compound, symmetry, system, functional, remark, highest-frequency Γ mode without LO–TO splitting [cm⁻¹], observed
In4AlBAs6, "C222, no. 21", -, PET-OMAD-S (machine-learned potential), without LO-TO splitting, 499, -
TaW3Si8 (tantalum tungsten silicide), "I4/mmm, no. 139", -, DFT (PBE), without LO-TO splitting, 421, -
ordered Zn0.5Hg0.5S0.5Te0.5, "R3m, no. 160", -, DFT (PBE), without LO-TO splitting, 285, -
NiAs-type TiAs, -, -, PET-OMAD-S (machine-learned potential), without LO-TO splitting, 280, -
defect chalcopyrite HgAl2Se4, I-4, -1.5% biaxial strain in the (110) plane, DFT (PBEsol), without LO-TO splitting, 377, -
In5BN4P2, "P3m1, no. 156", -, SevenNet-0+D3(BJ) (machine-learned potential), without LO-TO splitting, 764, -
wurtzite InP, P63mc, -, PET-MAD-S 1.6 (machine-learned potential), without LO-TO splitting, 322, "InP (zinc blende, F-43m): highest zone-centre phonon = 302 cm⁻¹ (confocal micro-Raman)"
NaScZr2O6 (sodium scandium zirconium oxide), "P4/mmm, no. 123", -, MACE-MPA-0 (machine-learned potential), without LO-TO splitting, 826, -